compound; symmetry; case; expt.; theory; remark; result
AgGaSSe; Cc; -; AgGaSSe (alloy, I-42d): band gap 2.33 eV (nanostructure, UV-vis absorption edge extrapolation); HSE06@PBE; -; calculated smallest direct gap 1.607 eV
AlAs₃Ga₂; Imm2; (010) surface, 18.1 Å film; -; GGA-PBE; -; calculated smallest direct gap 1.194 eV
Sc4InN5; Immm; -; -; GGA-PBEsol; -; "calculated widest gap near the Fermi level 0.508 eV; calculated gap between filled and empty levels 0.508 eV"
lithium fluoride (LiF); I4/mmm; under +0.5% of biaxial strain in the (001) plane; unstrained LiF (Fm-3m): band gap 14.0 eV; HSE06@PBE; -; "calculated widest gap near the Fermi level 10.97 eV; calculated gap between filled and empty levels 10.97 eV"
Hf2GeSi3; C2; (100) surface, 8.8 Å film; -; GGA-PBEsol; -; "mean distance to the nearest neighbour 2.603 Å; distance between the film's outermost nuclei 6.680 Å; shortest distance between two atoms 2.550 Å"
MoNbS₂Se₂; P3m1; -; -; r2SCAN+rVV10; doubtful; density of states within about 0.4 eV of the Fermi level 0.368 states/eV per atom
CNb₄P₃; P3m1; neutral V_C (site 2 of 2), 48-atom cell; -; r²SCAN; -; density of states within about 0.4 eV of the Fermi level 0.505 states/eV per atom
ordered In₀.₇₅Ga₀.₂₅Sb; P4̄3m; -; -; GGA-PBEsol; -; "density 5.660 g/cm³; mean distance to the nearest neighbour 2.730 Å; lattice constant a 6.418 Å; mean distance from Sb to its 4 nearest neighbours 2.780 Å"
CoNiSi₄; R3̄m; (112̄0) surface, 7.5 Å film; -; WC; doubtful: it includes the strain energy of another functional's geometry; surface energy 1.70 J/m2
Ge₂O₆Ti; C2; (001) surface, 11.6 Å film; -; GGA-PBE; -; electron affinity 4.76 eV
PdAs2; I4/mmm; sheet, 5 layers; -; r2SCAN+rVV10; -; work function 4.67 eV
MoSeTe; -; 2D sheet; -; r2SCAN+D3(BJ)-ATM; doubtful; electron affinity 4.93 eV
ditantalum silicide (Ta₂Si); I4/mcm; (101) surface, 7.7 Å film; -; LDA; -; surface energy 2.95 J/m2
TiNbO4; I-4m2; (100) surface, 7.8 Å film; -; revPBE; -; "density of states within about 0.2 eV of the Fermi level 0.177 states/eV per atom; largest spin moment on one atom 0.001 μB"
CdHgSTe; R3m; P_S, 1 in 7; -; GGA-PBEsol; -; "lattice constant a 4.340 Å; lattice constant c 21.60 Å; mean distance from the doped site to its 4 nearest neighbours 2.476 Å; change in volume per atom -0.556 %"
alumina (Al₂O₃); R3̄; N_O, 1 in 24; -; LDA; -; "net spin moment of the cell 1 μB; largest spin moment on one atom 0.265 μB"
As₄Co₂HfIr₃Rh; Amm2; -; -; r²SCAN; doubtful: it includes the strain energy of another functional's geometry; formation energy -0.29 eV/atom
AuTi; -; (110) thin film, about 7 Å thick, with Cu for the outermost Au; -; LDA; doubtful; work function 3.59 eV
GaInSSe; R3m; 2D sheet, 1 layer; -; PBE0@PBE; -; calculated smallest direct gap 2.849 eV
MgNiO2; R-3m; (11-20) surface, 4.5 Å film; -; LDA; -; work function 4.18 eV
CCl₂N₂Sr₂; C2/m; (010) surface, 10.6 Å film; -; revPBE+D3(BJ); -; electron affinity 1.35 eV
P₄Sr₃; Fdd2; (010) surface, 4.3 Å film; -; GGA-PBEsol; -; electron affinity 1.91 eV
rutile VO2; P42/mnm; (100) surface, 9.1 Å film; VO2 (P21/c): work function 4.81 eV; PBE+U; doubtful; work function 5.49 eV
NaTh₃; Pm3̄m; (111) surface, 14.3 Å film; -; r²SCAN; -; "mean distance to the nearest neighbour 3.436 Å; distance between the film's outermost nuclei 12.83 Å; shortest distance between two atoms 3.376 Å"